We ran DFT (PBEsol) on a V(Al)^{0} center in InAlO3 in No. 194 (30-atom cell) and found that its calculated widest DOS gap near the Fermi level E_F is 2.215 eV and its calculated energy separation between the highest filled and lowest empty states is 0.000 eV.
When a S(I) center (next to 6 Na) in ordered K0.25Na0.75I in No. 221 (1 in 16) is calculated with HSE06+D3(BJ) (remark: doubtful: differences from other cells or methods may come from unequal k-meshes, smearings or other settings), the calculated widest DOS gap near the Fermi level E_F is 3.036 eV and the calculated energy separation between the highest filled and lowest empty states is 1.411 eV.
We ran HSEsol on In2Ga5AlSe8 in P3m1 and found that its calculated widest DOS gap near the Fermi level E_F is 1.424 eV and its calculated energy separation between the highest filled and lowest empty states is 1.424 eV.
When a Sr(Na) center in monoclinic NaOH (1 in 16) is calculated with DFT (PBEsol) (remark: doubtful: the cell isn't fully relaxed), the calculated widest DOS gap near the Fermi level E_F is 2.545 eV and the calculated energy separation between the highest filled and lowest empty states is 0.000 eV.
We ran DFT (PBE) on Si substituting for As (site 3 of 3) in a sheet of Ge2AsP (16.7% Si) and found that its calculated widest DOS gap near the Fermi level E_F is 0.894 eV and its calculated energy separation between the highest filled and lowest empty states is 0.390 eV.
We ran GFN1-xTB (tight binding) on a B(Si) center in Ge5Si in No. 44 (20% B) and found that its calculated widest DOS gap near the Fermi level E_F is 0.241 eV and its calculated energy separation between the highest filled and lowest empty states is 0.000 eV.
We ran HSE06 hybrid DFT on an Ag(Cu)^{0} center in AgCu3O2 in No. 166 (24-atom cell) and found that its calculated widest DOS gap near the Fermi level E_F is 1.864 eV and its calculated energy separation between the highest filled and lowest empty states is 1.864 eV.
We ran HSE06@PBE on GeBi2Te4 in No. 166 and found that its calculated widest DOS gap near the Fermi level E_F is 0.852 eV and its calculated energy separation between the highest filled and lowest empty states is 0.852 eV. In experiments on it, the band gap is 0.19 eV (trigonal).
We ran HSE06 hybrid DFT on a V(Zn)^{0} center (site 2 of 2) in MnZnO2 in No. 1 (32-atom cell) and found that its calculated widest DOS gap near the Fermi level E_F is 0.937 eV, its calculated energy separation between the highest filled and lowest empty states is 0.496 eV, its M_tot per cell is 2 μB and its highest spin moment of any atom is 4.001 μB.
We ran RPBE on Ge3Si5 in R3m and found that its calculated widest DOS gap near the Fermi level E_F is 0.692 eV and its calculated energy separation between the highest filled and lowest empty states is 0.692 eV.
When C substituting for N (site 2 of 6) in InAl2N3 in Cm (1 in 18) is calculated with PBE0+D3(BJ) (remark: doubtful), the calculated widest DOS gap near the Fermi level E_F is 1.850 eV and the calculated energy separation between the highest filled and lowest empty states is 1.850 eV.
When a Sn(Sb) center in Na3SbSeS3 in No. 160 (1 in 4) is calculated with DFT (PBEsol), the calculated widest DOS gap near the Fermi level E_F is 1.643 eV and the calculated energy separation between the highest filled and lowest empty states is 0.000 eV.
When a S(i)^{0} center in ordered MoS1.5Te0.5 in No. 156 (24-atom cell) is calculated with r2SCANh, the calculated widest DOS gap near the Fermi level E_F is 0.482 eV and the calculated energy separation between the highest filled and lowest empty states is 0.482 eV.
We ran GLLB-SC on Hf substituting for Si in stishovite (SiO2) in P42/mnm (1 in 8) and found that its calculated widest DOS gap near the Fermi level E_F is 7.151 eV and its calculated energy separation between the highest filled and lowest empty states is 7.151 eV. Measurements on undoped SiO2 (P42/mnm) find an optical gap of 8.75 eV (single crystal, 290 K, optical absorption threshold).
When a V(S)^{0} center in MoSSe in No. 187 (24-atom cell) is calculated with PBE0, the calculated widest DOS gap near the Fermi level E_F is 1.219 eV and the calculated energy separation between the highest filled and lowest empty states is 1.219 eV. Experimentally, MoSSe (P3m1) has an optical gap of 1.68 eV (film, 1 layer, photoluminescence).
When Ga4Al3As7 in No. 160 is calculated with HSE06 hybrid DFT, the calculated widest DOS gap near the Fermi level E_F is 1.725 eV and the calculated energy separation between the highest filled and lowest empty states is 1.725 eV.
We ran optB88-vdW on Y substituting for Zr in rutile-type ZrO2 in P42/mnm (1 in 8) and found that its calculated widest DOS gap near the Fermi level E_F is 3.763 eV and its calculated energy separation between the highest filled and lowest empty states is 0.000 eV. In the lab, ZrO2 (phase not stated) shows a band gap of 5.8 eV (gate oxide).
We ran GFN1-xTB (tight binding) on a neutral Sn-on-Ge antisite (site 5 of 6) in SnSi5Ge6 in Cm (36-atom cell) and found that its calculated widest DOS gap near the Fermi level E_F is 0.274 eV and its calculated energy separation between the highest filled and lowest empty states is 0.274 eV.
When a N(S) center in ordered InSe0.5S0.5 in No. 31 (25% N) is calculated with PW91 (remark: doubtful: the k-points may have missed a band edge, or a crossing of bands), the calculated widest DOS gap near the Fermi level E_F is 0.425 eV.
We ran HSE06 hybrid DFT on a neutral P-on-Al antisite in wurtzite AlP in P63mc (36-atom cell) and found that its calculated widest DOS gap near the Fermi level E_F is 1.045 eV and its calculated energy separation between the highest filled and lowest empty states is 0.921 eV. Measurements on undoped AlP (F-43m) find a band gap of 2.45 eV (300 K, indirect).
When S substituting for N in AlN in Fm-3m (1 in 16) is calculated with PBE+D3(BJ), the calculated widest DOS gap near the Fermi level E_F is 3.308 eV and the calculated energy separation between the highest filled and lowest empty states is 0.000 eV. As measured, undoped AlN (wurtzite, P63mc) has a band gap of 6.1 eV (0 K).
We ran HSE06 hybrid DFT on Pb substituting for In in InGa2P3 in I-4m2 (1 in 5) and found that its calculated widest DOS gap near the Fermi level E_F is 1.086 eV, its calculated energy separation between the highest filled and lowest empty states is 0.350 eV, its M_tot per cell is 1 μB and its highest spin moment of any atom is 0.101 μB.
We ran HSE06@PBE on an Al(Ga)^{0} center in Al2GaAs3 in No. 9 (36-atom cell) and found that its calculated widest DOS gap near the Fermi level E_F is 2.083 eV and its calculated energy separation between the highest filled and lowest empty states is 2.083 eV.
When rutile ZnF2 in No. 136 is calculated with DFT (PBE), the calculated widest DOS gap near the Fermi level E_F is 3.522 eV and the calculated energy separation between the highest filled and lowest empty states is 3.522 eV. In the lab, ZnF2 (P42/mnm) shows a band gap of 7.0 eV.
We ran DFT (PBEsol) on an atomically thin sheet of ordered SnSe0.5S1.5 and found that its calculated widest DOS gap near the Fermi level E_F is 1.171 eV and its calculated energy separation between the highest filled and lowest empty states is 1.171 eV.
When CdAl2Te4 in No. 141 is calculated with LAK, the calculated widest DOS gap near the Fermi level E_F is 1.197 eV and the calculated energy separation between the highest filled and lowest empty states is 1.197 eV.
We ran r2SCAN+rVV10 on an O(i)^{0} center in wurtzite ZnS in No. 186 (36-atom cell) and found that its calculated widest DOS gap near the Fermi level E_F is 2.756 eV and its calculated energy separation between the highest filled and lowest empty states is 2.756 eV. In the lab, undoped ZnS (2H, P63mc) shows a band gap of 3.91 eV (2 K, gap at Gamma).
When a S(As) center (next to 1 B) in AlBAs2 in No. 160 (1 in 14) is calculated with DFT-LDA, the calculated widest DOS gap near the Fermi level E_F is 0.433 eV and the calculated energy separation between the highest filled and lowest empty states is 0.000 eV.
When ordered In0.75Ga0.25Se0.75S0.25 in No. 156 is calculated with HSE06@PBE, the calculated widest DOS gap near the Fermi level E_F is 1.045 eV and the calculated energy separation between the highest filled and lowest empty states is 1.045 eV.
We ran DFT-LDA on ordered WSe1.5Te0.5 in No. 8 and found that its calculated widest DOS gap near the Fermi level E_F is 0.884 eV and its calculated energy separation between the highest filled and lowest empty states is 0.884 eV.
When a Sb(Pb) center in ordered PbHf0.5Ti0.5O3 in No. 107 (1 in 8) is calculated with SCAN, the calculated widest DOS gap near the Fermi level E_F is 2.699 eV and the calculated energy separation between the highest filled and lowest empty states is 0.000 eV.
When a Ga(Ge) center (site 1 of 5) in ordered Ge2.5Si0.5N4 in No. 6 (1 in 10) is calculated with B3LYP (remark: doubtful: a missing or small moment may come from starting with too little spin, or none), the calculated widest DOS gap near the Fermi level E_F is 3.127 eV, the M_tot per cell is 0.000 μB and the highest spin moment of any atom is 0.224 μB.